DFT results

tetragonal Bi2OTe2 [P4/nmm] by HSE06+D3 => calculated direct gap Eg^dir 0.96 eV, crystal density 8.61 g/cm3, decomposition energy ΔEd (compound minus competing phases) 118 meV atom⁻¹
BaCa2Si3O9 [P-1] by DFT-HSE06 => calculated direct gap Eg^dir 6.58 eV, calculated electronic band gap Eg with SOC included 6.58 eV
monoclinic NdBr2Cl [Pm] by DFT-HSE06 (remark: 4f levels left out) => calculated direct gap Eg^dir 4.66 eV
monoclinic DyICl2 [C2/m] by DFT-HSE06 (remark: 4f levels left out) => calculated direct gap Eg^dir 4.63 eV
orthorhombic Sr3CeS7 [Imm2] by DFT-HSE06 => calculated direct gap Eg^dir 2.04 eV
orthorhombic Rb3NbO4 [Pnma] by DFT-HSE06 => calculated direct gap Eg^dir 5.17 eV, calculated electronic band gap Eg with SOC included 5.14 eV, crystal density 3.85 g/cm3, decomposition energy ΔEd (compound minus competing phases) -144 meV atom⁻¹
Ca2SnO4 [Cmce] by DFT-HSE06 => calculated direct gap Eg^dir 4.82 eV, crystal density 4.61 g/cm3, decomposition energy ΔEd (compound minus competing phases) 74 meV atom⁻¹ [measured: Ca2SnO4 (Pbam): band gap = 5.05 eV]
monoclinic SrCe(PO4)2 [C2/m] by DFT-HSE06 => calculated direct gap Eg^dir 3.09 eV, calculated electronic band gap Eg with SOC included 2.97 eV
orthorhombic Mo2TeSe3 [Pbcm] by DFT-HSE06 => calculated direct gap Eg^dir 1.45 eV [measured: Mo2TeSe3 (alloy, P63/mmc): optical gap = 1.42 eV (1 layer, photoluminescence peak)]
AcN [P63mc] by DFT-HSE06 => calculated direct gap Eg^dir 1.51 eV
monoclinic Na5Zr2F13 [C2/m] by DFT-HSE06 => calculated direct gap Eg^dir 8.60 eV
tetragonal MgCd2ZnTe4 [I-4] by DFT-HSE06 => calculated direct gap Eg^dir 2.14 eV, calculated electronic band gap Eg with SOC included 1.85 eV
zavaritskite (BiOF) [P4/nmm] by DFT-HSE06 => calculated direct gap Eg^dir 4.55 eV [measured: band gap = 3.64 eV]
cubic Rb2AgScCl6 [Fm-3m] by DFT-HSE06 => calculated direct gap Eg^dir 4.88 eV
orthorhombic NiPt3O6 [Cmmm] by r²SCAN+U => calculated direct gap Eg^dir 0.51 eV
orthorhombic CaGa2S4 [Cccm] by DFT-HSE06 => calculated direct gap Eg^dir 3.92 eV, calculated electronic band gap Eg with SOC included 3.78 eV [measured: CaGa2S4 (orthorhombic, Fddd): band gap = 4.2 eV]
monoclinic MgHg2Te3 [Cc] by DFT-HSE06 => calculated direct gap Eg^dir 1.05 eV, calculated electronic band gap Eg with SOC included 0.76 eV
rhombohedral InGeS [R-3m] by DFT-HSE06 => calculated direct gap Eg^dir 1.05 eV
Sc2SeS2 [Immm] by DFT-HSE06 => calculated direct gap Eg^dir 2.59 eV, crystal density 3.39 g/cm3, decomposition energy ΔEd (compound minus competing phases) 17 meV atom⁻¹
orthorhombic Hg4TeS3 [Pmn21] by DFT-HSE06 => calculated direct gap Eg^dir 0.28 eV
orthorhombic SiS [Cmc21] by DFT-HSE06 => calculated direct gap Eg^dir 0.97 eV
cubic K2Sn2O3 by DFT-HSE06 => calculated direct gap Eg^dir 1.79 eV, calculated electronic band gap Eg with SOC included 1.65 eV
tetragonal BaLaMgRuO6 [I-4] by DFT-HSE06 => calculated direct gap Eg^dir 2.60 eV, calculated electronic band gap Eg with SOC included 2.46 eV
rhombohedral Li3BiS3 [R-3] by DFT-HSE06 => calculated direct gap Eg^dir 3.22 eV, crystal density 3.80 g/cm3, decomposition energy ΔEd (compound minus competing phases) 25 meV atom⁻¹